Simulation summary

Formula; Symmetry; Theory; Remark; Result; measured
rhombohedral trithorium tetranitride; R-3m, no. 166; r²SCAN; -; "lattice thermal conductivity along the a axis at 300 K from the Boltzmann transport equation with r2SCAN 5.92 W m⁻¹ K⁻¹; lattice thermal cond. κ_latt ∥ b (T = 300 K, r2SCAN, Boltzmann eq.) 5.92 W m⁻¹ K⁻¹; c-axis lattice thermal conductivity at 300 K from the Boltzmann transport equation with r2SCAN 4.55 W m⁻¹ K⁻¹; MFP below which phonons contribute 50% of κ_lat at 300 K (r²SCAN, BTE) 27.5 nm; isotope-pure κph at T = 300 K, averaged over directions (BTE, r2SCAN) 5.47 W m⁻¹ K⁻¹; 4-phonon to total scattering rate ratio for heat-carrying modes (phonon BTE, r2SCAN, 300 K) 9.8 %"; -
tetragonal Ga2SiS; I-42d, no. 122; r²SCAN; -; "lattice thermal conductivity along the a axis at 300 K from the Boltzmann transport equation with r2SCAN 12.89 W m⁻¹ K⁻¹; lattice thermal cond. κ_latt ∥ b (T = 300 K, r2SCAN, Boltzmann eq.) 12.89 W m⁻¹ K⁻¹; c-axis lattice thermal conductivity at 300 K from the Boltzmann transport equation with r2SCAN 13.08 W m⁻¹ K⁻¹; MFP below which phonons contribute 50% of κ_lat at 300 K (r²SCAN, BTE) 177.5 nm; isotope-pure κph at T = 300 K, averaged over directions (BTE, r2SCAN) 13.14 W m⁻¹ K⁻¹; 4-phonon to total scattering rate ratio for heat-carrying modes (phonon BTE, r2SCAN, 300 K) 9.3 %"; -
orthorhombic Sr3Al2N4; Pnna, no. 52; r²SCAN; -; "lattice thermal conductivity along the a axis at 300 K from the Boltzmann transport equation with r2SCAN 2.74 W m⁻¹ K⁻¹; lattice thermal cond. κ_latt ∥ b (T = 300 K, r2SCAN, Boltzmann eq.) 5.85 W m⁻¹ K⁻¹; c-axis lattice thermal conductivity at 300 K from the Boltzmann transport equation with r2SCAN 2.63 W m⁻¹ K⁻¹; MFP below which phonons contribute 50% of κ_lat at 300 K (r²SCAN, BTE) 9.9 nm; isotope-pure κph at T = 300 K, averaged over directions (BTE, r2SCAN) 3.79 W m⁻¹ K⁻¹; 4-phonon to total scattering rate ratio for heat-carrying modes (phonon BTE, r2SCAN, 300 K) 5.7 %"; -
LaIn3N4; Cm; r²SCAN; -; "lattice thermal conductivity along the a axis at 300 K from the Boltzmann transport equation with r2SCAN 19.07 W m⁻¹ K⁻¹; lattice thermal cond. κ_latt ∥ b (T = 300 K, r2SCAN, Boltzmann eq.) 23.65 W m⁻¹ K⁻¹; c-axis lattice thermal conductivity at 300 K from the Boltzmann transport equation with r2SCAN 14.70 W m⁻¹ K⁻¹; MFP below which phonons contribute 50% of κ_lat at 300 K (r²SCAN, BTE) 45.9 nm; isotope-pure κph at T = 300 K, averaged over directions (BTE, r2SCAN) 19.08 W m⁻¹ K⁻¹; 4-phonon to total scattering rate ratio for heat-carrying modes (phonon BTE, r2SCAN, 300 K) 5.0 %"; -
stannite copper magnesium tin sulfide; -; r²SCAN; -; "lattice thermal conductivity along the a axis at 300 K from the Boltzmann transport equation with r2SCAN 5.94 W m⁻¹ K⁻¹; lattice thermal cond. κ_latt ∥ b (T = 300 K, r2SCAN, Boltzmann eq.) 5.94 W m⁻¹ K⁻¹; c-axis lattice thermal conductivity at 300 K from the Boltzmann transport equation with r2SCAN 5.36 W m⁻¹ K⁻¹; MFP below which phonons contribute 50% of κ_lat at 300 K (r²SCAN, BTE) 124.0 nm; isotope-pure κph at T = 300 K, averaged over directions (BTE, r2SCAN) 5.79 W m⁻¹ K⁻¹; 4-phonon to total scattering rate ratio for heat-carrying modes (phonon BTE, r2SCAN, 300 K) 18.2 %"; -
tetragonal zircon bismuth orthovanadate; I41/amd, no. 141; r²SCAN; -; "lattice thermal conductivity along the a axis at 300 K from the Boltzmann transport equation with r2SCAN 1.57 W m⁻¹ K⁻¹; lattice thermal cond. κ_latt ∥ b (T = 300 K, r2SCAN, Boltzmann eq.) 1.57 W m⁻¹ K⁻¹; c-axis lattice thermal conductivity at 300 K from the Boltzmann transport equation with r2SCAN 2.48 W m⁻¹ K⁻¹; MFP below which phonons contribute 50% of κ_lat at 300 K (r²SCAN, BTE) 3.9 nm; isotope-pure κph at T = 300 K, averaged over directions (BTE, r2SCAN) 1.88 W m⁻¹ K⁻¹; 4-phonon to total scattering rate ratio for heat-carrying modes (phonon BTE, r2SCAN, 300 K) 19.0 %"; BiVO4 (C2/c): thermal conductivity = 1.74 W/(m K) (polycrystal, 96% dense, 295 K, laser flash diffusivity with DSC heat capacity)
tetragonal TiSn2O6; P42/mnm, no. 136; r²SCAN; -; "lattice thermal conductivity along the a axis at 300 K from the Boltzmann transport equation with r2SCAN 17.60 W m⁻¹ K⁻¹; lattice thermal cond. κ_latt ∥ b (T = 300 K, r2SCAN, Boltzmann eq.) 17.60 W m⁻¹ K⁻¹; c-axis lattice thermal conductivity at 300 K from the Boltzmann transport equation with r2SCAN 21.24 W m⁻¹ K⁻¹; MFP below which phonons contribute 50% of κ_lat at 300 K (r²SCAN, BTE) 62.3 nm; isotope-pure κph at T = 300 K, averaged over directions (BTE, r2SCAN) 19.26 W m⁻¹ K⁻¹; 4-phonon to total scattering rate ratio for heat-carrying modes (phonon BTE, r2SCAN, 300 K) 3.6 %"; -
monoclinic LuSbS3; P21/m, no. 11; r2SCAN+D4; -; "lattice thermal conductivity along the a axis at 300 K from the Boltzmann transport equation with r2SCAN 5.27 W m⁻¹ K⁻¹; lattice thermal cond. κ_latt ∥ b (T = 300 K, r2SCAN, Boltzmann eq.) 7.73 W m⁻¹ K⁻¹; c-axis lattice thermal conductivity at 300 K from the Boltzmann transport equation with r2SCAN 0.93 W m⁻¹ K⁻¹; 4-phonon to total scattering rate ratio for heat-carrying modes (phonon BTE, r2SCAN, 300 K) 4.4 %; MFP below which phonons contribute 50% of κ_lat at 300 K (r²SCAN, BTE) 54.4 nm; isotope-pure κph at T = 300 K, averaged over directions (BTE, r2SCAN) 4.66 W m⁻¹ K⁻¹"; -
trigonal Ge2Te3; P-31m, no. 162; r2SCAN+rVV10; without scattering by electrons; "lattice thermal conductivity along the a axis at 300 K from the Boltzmann transport equation with r2SCAN 2.40 W m⁻¹ K⁻¹; lattice thermal cond. κ_latt ∥ b (T = 300 K, r2SCAN, Boltzmann eq.) 2.40 W m⁻¹ K⁻¹; c-axis lattice thermal conductivity at 300 K from the Boltzmann transport equation with r2SCAN 0.95 W m⁻¹ K⁻¹; lattice thermal conductivity along the most conductive direction at 300 K (dispersion-corrected r2SCAN) 2.4 W m⁻¹ K⁻¹"; -
rhombohedral BiSbTe3; R3m, no. 160; r2SCAN+rVV10; -; "lattice thermal conductivity along the a axis at 300 K from the Boltzmann transport equation with r2SCAN 1.84 W m⁻¹ K⁻¹; lattice thermal cond. κ_latt ∥ b (T = 300 K, r2SCAN, Boltzmann eq.) 1.84 W m⁻¹ K⁻¹; c-axis lattice thermal conductivity at 300 K from the Boltzmann transport equation with r2SCAN 0.62 W m⁻¹ K⁻¹; MFP below which phonons contribute 50% of κ_lat at 300 K (r²SCAN, BTE) 20.9 nm; isotope-pure κph at T = 300 K, averaged over directions (BTE, r2SCAN) 1.44 W m⁻¹ K⁻¹; 4-phonon to total scattering rate ratio for heat-carrying modes (phonon BTE, r2SCAN, 300 K) 8.3 %"; BiSbTe3 (R-3m): thermal conductivity = 0.6 W/(m K) (single crystal, in the basal plane, 298 K, lattice part, p-type), thermal conductivity = 1 W/(m K) (lattice part, p-type)
trigonal CaCdSeS; P3m1, no. 156; r²SCAN; -; "lattice thermal conductivity along the a axis at 300 K from the Boltzmann transport equation with r2SCAN 4.30 W m⁻¹ K⁻¹; lattice thermal cond. κ_latt ∥ b (T = 300 K, r2SCAN, Boltzmann eq.) 4.30 W m⁻¹ K⁻¹; c-axis lattice thermal conductivity at 300 K from the Boltzmann transport equation with r2SCAN 2.62 W m⁻¹ K⁻¹; MFP below which phonons contribute 50% of κ_lat at 300 K (r²SCAN, BTE) 17.5 nm; isotope-pure κph at T = 300 K, averaged over directions (BTE, r2SCAN) 3.78 W m⁻¹ K⁻¹; 4-phonon to total scattering rate ratio for heat-carrying modes (phonon BTE, r2SCAN, 300 K) 13.3 %"; -
monoclinic Ag2InAlSe2S2; C2, no. 5; r²SCAN; -; "lattice thermal conductivity along the a axis at 300 K from the Boltzmann transport equation with r2SCAN 0.55 W m⁻¹ K⁻¹; lattice thermal cond. κ_latt ∥ b (T = 300 K, r2SCAN, Boltzmann eq.) 0.48 W m⁻¹ K⁻¹; c-axis lattice thermal conductivity at 300 K from the Boltzmann transport equation with r2SCAN 0.63 W m⁻¹ K⁻¹; MFP below which phonons contribute 50% of κ_lat at 300 K (r²SCAN, BTE) 5.9 nm; isotope-pure κph at T = 300 K, averaged over directions (BTE, r2SCAN) 0.55 W m⁻¹ K⁻¹; 4-phonon to total scattering rate ratio for heat-carrying modes (phonon BTE, r2SCAN, 300 K) 35.7 %"; -